Computed values

PBE+D3 predicts that perovskite YFeO₃ (remark: in its own antiferromagnetic order) has a net spin moment of 0.00 Bohr magnetons per atom.
optB88-vdW gives higher manganese silicide Mn₁₅Si₂₆ a net spin moment of 0.01 Bohr magnetons per atom.
SCAN predicts that Er (P6₃/mmc) (remark: 4f moments left out) has a net spin moment of 0.36 Bohr magnetons per atom. In the lab, it shows a saturation moment per atom of 9 μB (observed saturation moment).
r²SCAN predicts that FeV₂O₄ (Fd3̄m) (remark: in its own antiferromagnetic order) has a net spin moment of 0.00 Bohr magnetons per atom. When it is measured, the saturation moment per atom is 0.279 μB (spinel, 4.2 K).
GGA-PBEsol gives CsOs2O6 (Fd-3m) a net spin moment of 0.00 Bohr magnetons per atom.
optB86b-vdW predicts that Na₇Co₂O₆ (C2/c) (remark: in its own antiferromagnetic order) has a net spin moment of 0.00 Bohr magnetons per atom.
MS2 gives Ni₂Mo₃O₈ (P6₃mc) a net spin moment of 0.00 Bohr magnetons per atom.
PBE0 gives Gd5Si3 (P63/mcm) a net spin moment of 4.75 Bohr magnetons per atom.
r²SCAN predicts that La₃Ni (Pnma) has a net spin moment of 0.09 Bohr magnetons per atom.
BLYP predicts that Cr₅Ge₃ (I4/mcm) (remark: in its own antiferromagnetic order) has a net spin moment of 0.00 Bohr magnetons per atom.
vdW-DF3-opt2 predicts that Mn2SiO4 (Pnma) (remark: in its own antiferromagnetic order) has a net spin moment of 0.00 Bohr magnetons per atom.
HSEsol predicts that KEuSiS₄ (P2₁) has a net spin moment of 0.86 Bohr magnetons per atom.
LAK gives CrP₄ (C2/c) a net spin moment of 0.40 Bohr magnetons per atom.
vdW-DF-cx gives CuSO4·5H2O (P-1) a net spin moment of 0.05 Bohr magnetons per atom.
r2SCAN0 predicts that CsCeCdSe3 (Cmcm) (remark: in its own antiferromagnetic order) has a net spin moment of 0.00 Bohr magnetons per atom.
HSE06+D3 gives FeOCl (Pmmn) (remark: in its own antiferromagnetic order) a net spin moment of 0.00 Bohr magnetons per atom.
DFT-LDA gives Cr₇C₃ (Pnma) a net spin moment of 0.00 Bohr magnetons per atom.
BEEF-vdW gives EuSe₂ (I4/mcm) a net spin moment of 2.33 Bohr magnetons per atom. In experiments on it, the saturation moment per atom is 2.333 μB (tetragonal, single crystal, in a saturating field, 2 K, isothermal magnetisation).
GGA-PBEsol predicts that zircon-type YCrO₄ has a net spin moment of 0.17 Bohr magnetons per atom.
HSEsol gives Sc₅Sn₃ (P6₃/mcm) a net spin moment of 0.00 Bohr magnetons per atom.
r2SCAN+U predicts that FeAl₂O₄ spinel (remark: in its own antiferromagnetic order) has a net spin moment of 0.00 Bohr magnetons per atom.
LAK gives full-Heusler Co₂MnGe a net spin moment of 1.31 Bohr magnetons per atom. In the lab, it shows a saturation moment per atom of 1.267 μB (5 K, SQUID magnetometry).
RPBE predicts that RuO2 (P42/mnm) has a net spin moment of 0.00 Bohr magnetons per atom.
PBE+D3 predicts that TiBr₂ (P3̄m1) (remark: in its own antiferromagnetic order) has a net spin moment of 0.00 Bohr magnetons per atom.